DFT (PBEsol) gives monoclinic CSi2 in C2/m, no. 12 a calculated bandgap energy of 0.00 eV. GW (G₀W₀@HSE06) gives delafossite AgGaO2 in R-3m, no. 166 (under uniaxial strain of -1% in the [11-20] direction) a calculated bandgap energy of 2.42 eV. Measurements on unstrained AgGaO2 (3-layer polytype, R-3m) find a band gap of 2.5 eV (powder, diffuse reflectance). B3PW91 predicts that Au2Al2S2TeSe in P1 has a calculated bandgap energy of 2.94 eV. DFT (PBEsol) predicts that orthorhombic In4Ga2NPSb4 in Pmm2, no. 25 has a calculated bandgap energy of 0.00 eV. HSE06 hybrid DFT gives rhombohedral Cd6MgS7 in R3m, no. 160 a calculated bandgap energy of 2.33 eV. HSE06 hybrid DFT predicts that monoclinic Cd6STe5 in C2/m, no. 12 has a calculated bandgap energy of 0.00 eV. HSE06 hybrid DFT predicts that orthorhombic NbTiSi4 in Amm2, no. 38 has a calculated bandgap energy of 0.00 eV. rev-vdW-DF2 predicts that tetragonal ScTiP2 in P4/mmm, no. 123 has a calculated bandgap energy of 0.00 eV. PBEsol+D3 gives tetragonal Cd4S3Te in P-4m2, no. 115 a calculated bandgap energy of 0.69 eV. r2SCAN-L gives zincblende CdSe a calculated bandgap energy of 0.84 eV. In experiments on it, the band gap is 1.7 eV (zincblende, 300 K). DFT (PBEsol) predicts that tetragonal W3Fe5 in P4/mmm, no. 123 has a calculated bandgap energy of 0.00 eV. HSE06 hybrid DFT gives monoclinic CdZn2HgSeTe3 in Cm, no. 8 ((001) in-plane biaxial strain of -1%) a calculated bandgap energy of 1.12 eV. MS-B86bl gives β-TeO3 ((11-20) in-plane biaxial strain of -4.5%) a calculated bandgap energy of 1.83 eV. Measurements on unstrained TeO3 (VF3-type rhombohedral (phase I, beta-TeO3), R-3c) find a band gap of 3.25 eV (powder). PBE0 predicts that Sb2Sc2Se3STe2 in Cm has a calculated bandgap energy of 1.84 eV. HSE06 hybrid DFT gives LiCaScF6 in P3 a calculated bandgap energy of 8.87 eV. HSE06 hybrid DFT gives rhombohedral Ga3AlN4 in R3m, no. 160 (under uniaxial strain of -1.6% in the [11-20] direction) a calculated bandgap energy of 3.42 eV. When Al0.25Ga0.75N (alloy, amorphous) is measured, the optical gap is 4.1 eV (film, from transmission cutoff near 300 nm, UV-visible transmission). HSE06 hybrid DFT gives MgCdZnSe3 in Cm a calculated bandgap energy of 2.15 eV. HSE06 hybrid DFT predicts that AcCuF6 in C2/m has a calculated bandgap energy of 3.95 eV. PBE0 gives tetragonal InGaAlBSb4 in I-4, no. 82 a calculated bandgap energy of 1.57 eV. HSE06 hybrid DFT predicts that triclinic LaAsS2 in P1, no. 1 (lattice fixed to that of ScAsS2) has a calculated bandgap energy of 0.25 eV. TM predicts that trigonal Ta5NbCN2 in P3m1, no. 156 has a calculated bandgap energy of 0.00 eV. HISS gives tetragonal HfIr2In in I4/mmm, no. 139 a calculated bandgap energy of 0.00 eV. HSE06 hybrid DFT predicts that orthorhombic Rb2Ag2TiSe4 in C222, no. 21 (lattice fixed to that of K2Ag2TiSe4) has a calculated bandgap energy of 2.12 eV. DFT (PBEsol) predicts that SrS4 in P2/m has a calculated bandgap energy of 0.00 eV.